First-principles data

Calculations on monoclinic GeVSe₄ in P2/m with r²SCAN yield a Néel point of 221 K, a TMF of 283 K, a θCW of 158 K, a bandwidth of the spin-wave dispersion of 181 meV, a maximum spin wave speed c_max of 55 km/s and a minimum magnon velocity v_min of 17 km/s.
With r²SCAN, we obtain for Zr4FeRu3 in P4/mmm a Néel point of 427 K, a bandwidth of the spin-wave dispersion of 362 meV and a maximum spin wave speed c_max of 15 km/s.
Calculations on Cu2VO5 in Pnnm with r²SCAN yield a Néel point of 41 K, a bandwidth of the spin-wave dispersion of 94 meV and a maximum spin wave speed c_max of 49 km/s.
Calculations on monoclinic CrSbS₄ in C2/m with r²SCAN yield a Néel point of 109 K and a bandwidth of the spin-wave dispersion of 52 meV.
Experimentally, LaCuTa2O7Cl (P4/mmm) has a Néel temperature of 7 K and a Curie-Weiss temperature of -1.2 K. Calculations on tetragonal LaCuTa₂O₇Cl in P4/mmm with r²SCAN+U yield a Néel point of 37 K, a TMF of 71 K, a θCW of -84 K, a bandwidth of the spin-wave dispersion of 40 meV, a maximum spin wave speed c_max of 21 km/s and a minimum magnon velocity v_min of 11 km/s.
Calculations on ScHfFe2 in P4/mmm with r²SCAN (remark: With all its spins parallel, the crystal lies 10 meV per spin above this order in r2SCAN, which is far less than in the model. So its spins don't follow the model, and none of these values can be relied on) yield a Néel point of 564 K, a TMF of 840 K, a bandwidth of the spin-wave dispersion of 771 meV, a maximum spin wave speed c_max of 91 km/s and a minimum magnon velocity v_min of 50 km/s.
Calculations on Y2FeAl8 in P4/mmm with r²SCAN yield a Néel point of 571 K and a maximum spin wave speed c_max of 180 km/s.
Experiment gives BaMn2V2O8 (I41/acd) a Néel temperature of 37 K (for Mn, of the Mn moments). With r²SCAN, we obtain for tetragonal BaMn₂V₂O₈ in I4₁/acd a Néel point of 62 K, a TMF of 246 K, a θCW of -250 K, a bandwidth of the spin-wave dispersion of 25 meV, a maximum spin wave speed c_max of 7.8 km/s and a minimum magnon velocity v_min of 3.4 km/s.
With r²SCAN, we obtain for orthorhombic BaGdFe₂O₅ in Pmma a Néel point of 341 K and a bandwidth of the spin-wave dispersion of 79 meV.
With r²SCAN, we obtain for tetragonal Ti₃Zn₂In in P4/mmm a Néel point of 186 K, a θCW of 187 K and a maximum spin wave speed c_max of 13 km/s.
Calculations on orthorhombic CaMn₂AsN in Cmcm with r²SCAN yield a Néel point of 661 K and a minimum magnon velocity v_min of 32 km/s.
With r²SCAN, we obtain for VWPt4 in P4/mmm (remark: The state that began with all its spins parallel has lost its moments, and lies 68 meV per spin above this order in r2SCAN, which is far less than parallel spins do in the model. So its spins don't follow the model, and none of these values can be relied on) a Néel point of 406 K and a maximum spin wave speed c_max of 110 km/s.